{"formula": "Be3CdZn3S7", "sg": "R3m, no. 160", "case": "V_S⁰ center (site 6 of 7), 42-atom cell", "xc": "B1WC", "computed widest gap in the density of states around E_F [eV]": 3.034, "computed E_LUMO − E_HOMO [eV]": 3.034}
{"formula": "In3GaP2As2", "sg": "Fmm2, no. 42", "case": "Ge_As center, 1 in 8", "xc": "r²SCAN", "computed widest gap in the density of states around E_F [eV]": 0.518, "computed E_LUMO − E_HOMO [eV]": 0.000}
{"formula": "K2AlH5", "sg": "P4/mmm, no. 123", "case": "V_H⁰ center (1-fold site), 32-atom cell", "xc": "HSE06", "computed widest gap in the density of states around E_F [eV]": 2.219, "computed E_LUMO − E_HOMO [eV]": 1.046, "net μ_spin per cell [μ_B]": 1, "maximum atom-resolved spin moment [μ_B]": 0.035}
{"formula": "copper zinc tin sulphide (Cu2ZnSnS4)", "sg": "I-4, no. 82", "xc": "r²SCAN0", "computed widest gap in the density of states around E_F [eV]": 2.422, "computed E_LUMO − E_HOMO [eV]": 2.422}
{"formula": "K2SnSeTe", "sg": "P21/m, no. 11", "xc": "r²SCAN", "computed widest gap in the density of states around E_F [eV]": 1.082, "computed E_LUMO − E_HOMO [eV]": 1.082}
{"formula": "Y6ScInN8", "sg": "P2/m, no. 10", "case": "V_Y⁰ center (site 4 of 4), 32-atom cell", "xc": "DD-r²SCANH", "computed widest gap in the density of states around E_F [eV]": 0.925, "computed E_LUMO − E_HOMO [eV]": 0.000, "net μ_spin per cell [μ_B]": 3, "maximum atom-resolved spin moment [μ_B]": 0.324}
{"formula": "LiFeC2O6", "sg": "R-3, no. 148", "case": "F_O center, 1 in 24", "xc": "HSE06", "remark": "not the ground state", "computed widest gap in the density of states around E_F [eV]": 1.683, "computed E_LUMO − E_HOMO [eV]": 0.414, "net μ_spin per cell [μ_B]": 19, "maximum atom-resolved spin moment [μ_B]": 4.230}
{"formula": "ordered Hg0.25Zn0.75Te", "sg": "Pm, no. 6", "case": "V_Zn⁰ center (site 2 of 3), 32-atom cell", "xc": "r²SCAN", "computed widest gap in the density of states around E_F [eV]": 1.082, "computed E_LUMO − E_HOMO [eV]": 0.000}
{"formula": "ramsdellite-type titanium(IV) oxide", "case": "La_Ti center, 1 in 8", "experiment": "undoped TiO2 (phase not stated): band gap = 3.05 eV (at T above 800 K)", "xc": "r²SCAN+D3(BJ)", "remark": "doubtful", "computed widest gap in the density of states around E_F [eV]": 1.891}
{"formula": "Ir2S3", "sg": "Pbcn", "xc": "HSE06", "computed widest gap in the density of states around E_F [eV]": 1.838, "computed E_LUMO − E_HOMO [eV]": 1.838}
{"formula": "tantalum dioxide fluoride (TaO2F)", "sg": "Ima2, no. 46", "case": "vanadium atom occupying a tantalum lattice site, 1 in 8", "experiment": "undoped TaO2F (perovskite-type with empty A site, Pm-3m): band gap = 4.1 eV (powder, diffuse reflectance)", "xc": "SG4", "computed widest gap in the density of states around E_F [eV]": 2.103, "computed E_LUMO − E_HOMO [eV]": 2.103}
{"formula": "CaMg3O4", "sg": "Pmmm, no. 47", "case": "N_O center (site 2 of 3), 1 in 16", "xc": "r²SCAN+D4", "computed widest gap in the density of states around E_F [eV]": 3.176, "computed E_LUMO − E_HOMO [eV]": 1.289}
{"formula": "AlSnO3", "sg": "P-31m, no. 162", "case": "Ge_Al center, 1 in 6", "xc": "mBEEF", "computed widest gap in the density of states around E_F [eV]": 1.857, "computed E_LUMO − E_HOMO [eV]": 0.000}
{"formula": "FrRb3Se2", "sg": "P-4m2", "xc": "PBEsol", "computed widest gap in the density of states around E_F [eV]": 1.471, "computed E_LUMO − E_HOMO [eV]": 1.471}
{"formula": "sodium hexafluorovanadate(III) (Na3VF6)", "sg": "P21/c, no. 14", "case": "Hg_Na center (7-fold site), 16.7% Hg", "xc": "PBEsol", "computed widest gap in the density of states around E_F [eV]": 2.352, "computed E_LUMO − E_HOMO [eV]": 0.000}
{"formula": "aluminum(III) oxide (Al2O3)", "sg": "Pm, no. 6", "case": "V_O⁰ center (site 1 of 9), 30-atom cell", "experiment": "undoped Al2O3 (phase not stated): band gap = 8.8 eV", "xc": "LDA", "computed widest gap in the density of states around E_F [eV]": 2.917, "computed E_LUMO − E_HOMO [eV]": 2.917}
{"formula": "ordered In0.5Ga0.5F3", "sg": "R-3, no. 148", "xc": "HSE06", "computed widest gap in the density of states around E_F [eV]": 6.901, "computed E_LUMO − E_HOMO [eV]": 6.901}
{"formula": "Na2AgTlF6", "sg": "R3, no. 146", "xc": "HSE06", "computed widest gap in the density of states around E_F [eV]": 3.056, "computed E_LUMO − E_HOMO [eV]": 3.056}
{"formula": "Li20Ga4SeS15", "sg": "Cm, no. 8", "xc": "PBEsol", "computed widest gap in the density of states around E_F [eV]": 2.660, "computed E_LUMO − E_HOMO [eV]": 2.660}
{"formula": "ordered Mg0.25Zn0.75S", "sg": "P3m1, no. 156", "case": "Bi_S center (site 8 of 8), 4.17% Bi", "experiment": "Mg0.25Zn0.75S (alloy, P63mc): band gap = 3.95 eV (film, 300 K, optical transmission)", "xc": "r²SCANh", "remark": "doubtful: a hybrid seldom loses a moment, so this one has probably kept a false state from its start", "computed widest gap in the density of states around E_F [eV]": 1.770, "computed E_LUMO − E_HOMO [eV]": 0.000, "net μ_spin per cell [μ_B]": 0.000, "maximum atom-resolved spin moment [μ_B]": 0.000}
{"formula": "Li2AgInCl6", "sg": "R3, no. 146", "xc": "PBEsol", "computed widest gap in the density of states around E_F [eV]": 2.085, "computed E_LUMO − E_HOMO [eV]": 2.085}
{"formula": "orthorhombic magnesium germanium nitride", "case": "Ru_Ge center, 1 in 8", "experiment": "MgGeN2 (Pna21): band gap = 4.28 eV (film, optical transmittance)", "xc": "HSE06", "computed widest gap in the density of states around E_F [eV]": 2.298, "computed E_LUMO − E_HOMO [eV]": 2.298}
{"formula": "delafossite copper(I) gallium oxide", "sg": "R-3m, no. 166", "case": "Mn_Cu center, 14.3% Mn", "experiment": "undoped CuGaO2 (R-3m): band gap = 2.55 eV (powder, optical absorption)", "xc": "M08-HX", "remark": "doubtful", "computed widest gap in the density of states around E_F [eV]": 3.480}
{"formula": "calcium pyrotantalate (Ca2Ta2O7)", "sg": "Fd-3m, no. 227", "case": "Bi_Ta center, 1 in 8", "xc": "DD-PBE0", "remark": "doubtful", "computed widest gap in the density of states around E_F [eV]": 2.646}